Calculations on TlSe-type In0.5Ga0.5Se with r²SCAN yield a cell volume per atom of 26.1 Å³/atom.
With MACE-MPA-0+D3(BJ) (machine-learned potential), we obtain for C4Cl3CoO4Sn (R3) (remark: without LO-TO splitting) a highest Γ-point phonon frequency of 2088 1/cm.
With r2SCAN+rVV10, we obtain for PdCuSn6 intermetallic (R-3) a density of electronic states g(E) within roughly 0.2 eV on either side of the Fermi level of 0.388 states/eV per atom.
With HSE, we obtain for MnAu2In intermetallic (Pmmm) a calculated electronic band gap of 0.00 eV.
With rMS-RPBEl, we obtain for Hf3S5Se (R3) (remark: doubtful: it includes the strain energy of another functional's geometry) a formation energy of -1.47 eV per atom.
With GGA-PBEsol, we obtain for strontium silver antimonide (SrAgSb) (P-6m2) (remark: without LO-TO splitting) a highest Γ-point phonon frequency of 175 1/cm.
Calculations on calcium nickel oxide (Ca2Ni2O5) (P4/mmm) (under biaxial strain of +1.2% in the (110) plane) with HSEsol (remark: doubtful) yield a calculated minimum direct band gap of 0.872 eV.
Calculations on Ga2AlB2N5 (R3m) with PET-MAD-S 1.6 (machine-learned potential) yield a formation energy of -0.78 eV per atom.
Calculations on sodium iridium fluoride (Na2IrF6) (P-31m) (at a pressure of 2.5 GPa) with r2SCAN+rVV10 yield a largest local magnetic moment (spin contribution) of 0.601 μ_B.
With HSE, we obtain for cesium zinc silicide (Cs2ZnSi) (Cmcm) (under biaxial strain of -3% in the (001) plane) a calculated electronic band gap of 1.08 eV.
With GGA-PBEsol, we obtain for LaAsO3 (R3m) (lattice parameters set to LuAsO3 values) an elastic tensor component C11 of 150.4 GPa, an elastic tensor component C12 of 253.5 GPa, an elastic tensor component C13 of 112.8 GPa, an elastic tensor component C33 of 14.71 GPa and an elastic tensor component C44 of -11.72 GPa.
Calculations on AsInS2 (R3m) with LAK yield a hole effective mass (harmonic mean over directions) of 0.370 m_0.
Experimentally, unstrained C2H10N2O5 (P21212) has a volume of 8.27 Å³/atom (diffraction). With r2SCAN+D3(BJ), we obtain for oxammite (C2H10N2O5) (under biaxial strain of +1.6% in the (100) plane) a cell volume per atom of 8.0 Å³/atom.
With DFT-LDA, we obtain for GaSCl (Amm2) (under biaxial strain of +0.75% in the (001) plane) (remark: doubtful: it relaxed to a cell whose proportions differ from the given one's by over 8%) a cell volume per atom of 23.5 Å³/atom.
With HSE, we obtain for potassium magnesium bismuth fluoride (KMgBiF6) (P312) (at a pressure of 3 GPa) a lattice parameter along the a axis of 5.753 angstrom, a unit-cell parameter c of 5.085 angstrom, a density of 4.403 g/cc, an average distance from each atom to its closest neighbor of 2.086 angstrom and an average of the 3 shortest interatomic distances from the F site of 2.279 angstrom.
With HSE, we obtain for Fe2Mn3Pd4 intermetallic (C2/m) (remark: not the ground state) a density of electronic states g(E) within roughly 0.2 eV on either side of the Fermi level of 0.381 states/eV per atom, a spin polarization P close to the Fermi level of -37.51 % and a largest local magnetic moment (spin contribution) of 4.254 μ_B.